Computed values

Compound & Symmetry & System & Theory & Remark & Result & experiment \\
\hline
Y5AsSb4 & I4/mmm & (100) surface, 4.3 Å film & HSE06 hybrid DFT & doubtful: it includes the strain energy of another functional's geometry & surface energy per unit area 0.94 J/m^2 & - \\
In$_4$Rh$_2$Ir (10$\bar{1}$1) surface & #166 & 11.5 Å thin film & DFT (PBEsol) & - & workfunction 4.22 eV & - \\
Zr2TiSiO8 & Pm & - & DFT (PBEsol) & - & ΔH$_f$ -3.05 eV/atom & - \\
NbS$_3$-I & - & - & HSE06 hybrid DFT & - & calculated width of the largest electronic gap close to E$_F$ 1.109 eV; calculated ε(lowest unoccupied) − ε(highest occupied) 1.109 eV & band gap 1.0 eV (photoconduction edge) \\
Al$_3$Rh$_2$Hf$_3$ & #189 & neutral interstitial H (H$_\text{i}$), vs. pure elements, 24 atoms/cell & r²SCAN+D3(BJ)+SOC & doubtful: it includes the strain energy of another functional's geometry & E$_f$ -0.09 eV & - \\
MoW$_2$Nb (010) surface & #71 & 6.7 Å thin film & AM05 & doubtful: it includes the strain energy of another functional's geometry & surface energy per unit area 3.51 J/m^2 & - \\
ZrSrO$_3$ & #15 & - & SevenNet-0 (machine-learned potential) & - & ΔH$_f$ -3.18 eV/atom & ZrSrO3 (Pnma): formation enthalpy -1767.3 kJ/mol (298 K) \\
AuPt$_2$La$_2$ & #127 & neutral Au-on-La antisite defect (Au$_\text{La}$), vs. pure elements, 30 atoms/cell & HSE06 hybrid DFT & doubtful: it includes the strain energy of another functional's geometry & E$_f$ 2.59 eV & - \\
hexagonal GeSb$_4$Te$_7$ & #164 & substitutional Mn impurity at the Ge site (Mn$_\text{Ge}$), 1-in-4 replacement & r²SCAN+rVV10 & - & lattice parameter along the a axis 4.271 Å; c 24.12 Å; average of the 6 shortest interatomic distances from the doping site 2.917 Å; ΔV$_{atom}$/V$_{atom}$ -0.242 % & - \\
MgNiP2O7 & C2 & N substituting for O (site 1 of 4), 1 in 21 & DFT (PBEsol) & - & substitution energy 4.10 eV & - \\
AlGa$_3$P$_3$Sb (11$\bar{2}$0) surface & #160 & 4.0 Å thin film & DFT (PBEsol) & - & calculated lowest direct bandgap 1.780 eV & - \\
BiSO & #139 & - & r2SCAN meta-GGA & - & hole effective mass (harmonic mean over directions) 0.323 m_0 & - \\
Mg$_4$Rb$_3$CsP$_4$ & #107 & - & PET-OMat-S (machine-learned potential) & - & bulk modulus K 21 GPa & - \\
PtS & #84 & substitutional B impurity at the Pt site (B$_\text{Pt}$) (site 1 of 3), 1-in-16 replacement & r²SCAN+rVV10 & - & net spin magnetisation per cell 1 μB; highest spin magnetic moment among all atomic sites 0.402 μB & - \\
AuNi$_2$Zr$_2$ & #127 & - & PET-OMat-S (machine-learned potential) & - & bulk modulus K 147 GPa & - \\
Bi2Se2Te & R3m & sheet, 1 layer & PBEsol+D3 & doubtful & electron affinity (EA) 4.60 eV & - \\
TaSi (001) surface & #198 & 5.0 Å thin film & BEEF-vdW & - & workfunction 4.20 eV & - \\
SnVS$_4$ (110) surface & #74 & 4.9 Å thin film & r2SCAN meta-GGA & - & total magnetic moment per atom 0.08 Bohr magnetons per atom & - \\
NaF$_3$ (11$\bar{2}$0) surface & #166 & 5.6 Å thin film & HSE06 hybrid DFT & - & ionisation energy 9.20 eV & - \\
ZrPtIn5 & P4/mmm & Al substituting for In (11-fold site), 1 in 20 & r2SCAN meta-GGA & - & lattice parameter along the a axis 4.613 Å; c 7.231 Å; average of the 11 shortest interatomic distances from the doping site 3.036 Å; ΔV$_{atom}$/V$_{atom}$ -0.982 % & - \\
Zn$_8$Ru$_3$Y$_3$ & #12 & - & HSE06 hybrid DFT & - & DOS within ~0.4 eV of E$_F$ 0.462 states/eV per atom & - \\
SnPbSe$_2$ (101) surface & #129 & 8.0 Å thin film & rVV10 & - & ionisation energy 4.46 eV & - \\
Bi$_5$InCa$_2$ & #139 & neutral vacancy on the Bi sublattice (V$_\text{Bi}$) (next to 8 Bi and 4 Ca), vs. pure elements, 32 atoms/cell & r2SCAN meta-GGA & - & E$_f$ -0.02 eV & - \\
In$_6$N$_2$P$_3$Sb & #6 & neutral In-on-P antisite defect (In$_\text{P}$) (site 1 of 3), 24-atom host supercell & HSEsol & - & DOS within ~0.4 eV of E$_F$ 0.203 states/eV per atom & - \\